Computed values

DFT (PBE) run on NiYSb (space group No. 216), +2.4% biaxial strain in the (001) plane finished: calculated electronic band gap = 0.1 eV
DFT (PBEsol) run on GaAl3As4 (space group R3m), on the lattice of InAl3As4 finished: calculated electronic band gap = 0.8 eV; vs lab value: unstrained Ga0.25Al0.75As (alloy, F-43m): band gap 2.0 eV (300 K, indirect, Schottky barrier photoresponse)
HSE06@PBE run on GaAs, +2.25% shear strain between [110] and [001] finished: calculated electronic band gap = 1.0 eV; vs lab value: unstrained GaAs (zincblende, F-43m): band gap 1.42 eV (300 K, spectroscopic ellipsometry)
HSE06@PBE run on rock-salt SrS (space group No. 225) finished: calculated electronic band gap = 3.5 eV; vs lab value: band gap 4.1 eV (298 K)